DFT results

[r2SCAN] CdZn5S3Se3 (P3m1) (remark: without LO-TO splitting): highest zone-center phonon = 335 cm-1
[PBEsol] AgBS2 (C2/c): theoretical band gap = 1.42 eV
[PBEsol] PbHfO3 (R3c): volume = 13.8 Å³/atom [lab value: PbHfO3 (Pbam): volume = 14.12 Å³/atom (diffraction)]
[r2SCAN-L] ordered ZrW0.5Mo0.5 (P4mm) (remark: doubtful: it includes the strain energy of another functional's geometry): formation energy = 0.04 eV/atom
[TASK] AgTlGeBr6 (P312): theoretical band gap = 1.01 eV
[B3LYP] wurtzite aluminum nitride: theoretical smallest direct gap = 6.221 eV [lab value: band gap = 6.23 eV (300 K)]
[r2SCAN+SOC] Mg2LaPt2 (I4/mmm): formation energy = -0.94 eV/atom
[MS2] CsCaBN2 (I-4m2) (remark: doubtful: it includes the strain energy of another functional's geometry): formation energy = -0.42 eV/atom
[HSE06] BaZnGe (P63/mmc), +2.4% biaxial strain in (0001), no Poisson relaxation: theoretical band gap = 0.00 eV
[PET-OMAD-S (machine-learned potential)] SrPd3PtAg (R3m): formation energy = -0.33 eV/atom
[PBEsol] AlPS3Se (P1), +1.6% biaxial strain in the (001) plane: static dielectric constant = 8.3
[optB86b-vdW+U] CaNi4O8 (R-3m), +1.5% biaxial strain in the (0001) plane, other dimensions held: largest spin moment on one atom = 1.785 μB